rock-salt ScN (space group Fm-3m), +1% uniaxial strain along [001] by PET-MAD-S 1.6 (machine-learned potential) -> atomic volume 11.3 Å³ per atom; vs experimental value: unstrained ScN (Fm-3m): volume 11.46 Å³/atom (diffraction)
RuPdGe (space group P4/nmm) by LDA (VWN) -> theoretical bandgap 0.00 eV
In10GaSn (space group C2), +2.4% biaxial strain in the (001) plane, other dimensions held by r2SCAN meta-GGA -> electronic DOS in a window of about ±0.4 eV centered on the Fermi energy 0.468 states/eV per atom
germanium monoselenide (space group F-43m, cubic) by rev-vdW-DF2 -> electronic DOS in a window of about ±0.2 eV centered on the Fermi energy 0.200 states/eV per atom, avg. Fermi velocity vF 3.632 10⁵ m/s, E − E(Pnma) 301.6 meV per atom
INNi3Sn2 (space group R3m, rhombohedral) by MACE-MPA-0 (machine-learned potential) -> elastic stiffness c44 25.79 GPa
AsFe2LaN (space group Cmcm, orthorhombic), +2% (100) biaxial strain, out-of-plane dimension fixed by MACE-MPA-0 (machine-learned potential) -> strain energy per atom 5.375 meV per atom, mean in-plane stress (negative in compression) 2.718 GPa
hexagonal yttrium orthoaluminate (space group P6_3/mmc, hexagonal), -2.4% [1-100] uniaxial strain by r2SCAN meta-GGA -> cell parameter a 3.395 Å, lattice parameter c 11.49 Å, density ρ 4.674 g/cm3, average nearest-neighbour interatomic distance 1.923 Å, smallest first-neighbour distance of yttrium 2.233 Å, d_max from Y to its first coordination shell 2.248 Å; vs experimental value: unstrained YAlO3 (hexagonal, P63/mmc): a = 3.678, c = 10.52 Å; unstrained YAlO3 (perovskite, Pnma): density 5.37 g/cm³ (single crystal)
Mg4N4Sn (space group P-43m, cubic) by DFT (PBE) (remark: doubtful: the gap is so narrow that the bands may be inverted) -> harmonic mean of the directional hole effective masses 2.200 mₑ
TaNO (space group C2/m), +0.8% uniaxial strain along [100] by DFT (PBEsol) -> strain energy per atom 0.628 meV per atom, tension-positive uniaxial stress 2.017 GPa
MgTe4Y2 (space group P-6m2, hexagonal) by HSE06 hybrid DFT -> theoretical bandgap 1.73 eV
NiAgAl2 (space group R3m), +1.5% biaxial strain in the (0001) plane by DFT (PBE) -> atomic volume 15.4 Å³ per atom
Mo2W (space group P-3m1, trigonal) by r2SCAN meta-GGA -> cell parameter a 4.471 Å, lattice parameter c 2.737 Å, density ρ 13.16 g/cm3, average nearest-neighbour interatomic distance 2.735 Å, smallest first-neighbour distance of tungsten 2.737 Å, d_max from W to its first coordination shell 2.740 Å
Dion–Jacobson layered perovskite CsLaNb2O7, -2% [100] uniaxial strain by RPBE -> harmonic mean of the directional hole effective masses 1.496 mₑ
Pb2SeTe (space group P4mm), +1% uniaxial strain along [001] by GFN1-xTB (tight binding) (remark: without LO-TO splitting) -> highest phonon wavenumber at q = 0 (without LO–TO splitting) 154 cm^-1
face-centered cubic cobalt, +1.5% [111] uniaxial strain by revPBE -> electronic DOS in a window of about ±0.2 eV centered on the Fermi energy 1.167 states/eV per atom, avg. Fermi velocity vF 3.732 10⁵ m/s, spin polarization around the Fermi energy -73.90 %, largest atomic spin magnetic moment 1.753 Bohr magnetons; vs experimental value: Co (cubic close-packed (fcc), nanocrystalline, Fm-3m): ordered moment 1.8 μB (film, 21.6 nm, for Co, 300 K, SQUID magnetometry)
ordered Ta0.5Nb0.5Co2 (space group R-3m, rhombohedral), ε_biax = +3% in the (0001) plane by DFT (PBEsol) -> magnetic moment 0.22 Bohr magnetons per atom
ordered W0.5Mo0.5Se2, 2D form, lattice parameters set to WMoS4 values by GLLB-SC -> electron effective mass 0.63 mₑ
LiMgSn (space group P6_3/mmc, hexagonal) by MACE-MPA-0 (machine-learned potential) (remark: without LO-TO splitting) -> highest phonon wavenumber at q = 0 (without LO–TO splitting) 272 cm^-1
NiTi2 (space group Fm-3m, cubic) by DFT (PBEsol) -> bulk modulus B 132 GPa
CPbSnTa (space group P3m1, trigonal) by DFT (PBE) -> density ρ 9.753 g/cm3, average nearest-neighbour interatomic distance 2.339 Å, cell parameter a 3.388 Å, mean first-shell distance at the Ta site 1.962 Å
germanium carbide (space group P3m1, trigonal) by GFN1-xTB (tight binding) -> atomic volume 12.4 Å³ per atom
TiMoNi2Si4 (space group P2/m) by DFT (PBE) -> electronic DOS in a window of about ±0.2 eV centered on the Fermi energy 0.499 states/eV per atom
Mn3AsO4F3 (space group R3) by r2SCAN meta-GGA -> largest atomic spin magnetic moment 4.540 Bohr magnetons
Ga2InP3 (space group P3m1, trigonal), -3.6% (11-20) biaxial strain, out-of-plane dimension fixed by DFT (PBE) (remark: without LO-TO splitting) -> highest phonon wavenumber at q = 0 (without LO–TO splitting) 394 cm^-1
CdGe4Ni3O8 (space group Pm, monoclinic) by DFT (PBE) (remark: not the ground state) -> E_f -0.78 eV atom⁻¹
C3GeO8 (space group C2, monoclinic) by DFT (PBEsol) -> harmonic mean of the directional hole effective masses 2.056 mₑ, VRH shear modulus G 77.12 GPa, aggregate Young's modulus Y (VRH) 180.5 GPa, Hill-averaged Poisson ratio 0.171, longitudinal acoustic velocity (polycrystalline average) 7.256 km s⁻¹
ordered Mg0.5Zn0.5O (space group P3m1, trigonal), ε_biax = -1.5% in the (0001) plane by PBE+D2 -> theoretical lowest direct bandgap 1.871 eV; vs experimental value: Mg0.5Zn0.5O (alloy, P63mc): band gap 4.5 eV (film)
Sn3Si5 (space group P-43m), on the lattice of Sn3Ge5 by r2SCAN meta-GGA -> theoretical bandgap 0.47 eV
Ba2O6SnTi (space group P4/mmm, tetragonal), +2.4% [001] uniaxial strain by SevenNet-0 (machine-learned potential) -> strain energy per atom 4.836 meV per atom, tension-positive uniaxial stress 4.503 GPa
In2O5Zn2 (space group P6_3/mmc, hexagonal) by HSE06@PBE -> theoretical bandgap 2.30 eV; vs experimental value: In2O5Zn2 (phase not stated): band gap 2.8 eV (n-type conducting)
Nb2S5 (space group P2/m, monoclinic), at 7.5 GPa by DFT (PBE) -> electronic DOS in a window of about ±0.2 eV centered on the Fermi energy 0.422 states/eV per atom
trigonal tellurium, +1.6% [11-20] uniaxial strain by DFT-LDA -> atomic volume 31.1 Å³ per atom; vs experimental value: unstrained Te (P3121): volume 33.99 Å³/atom (diffraction)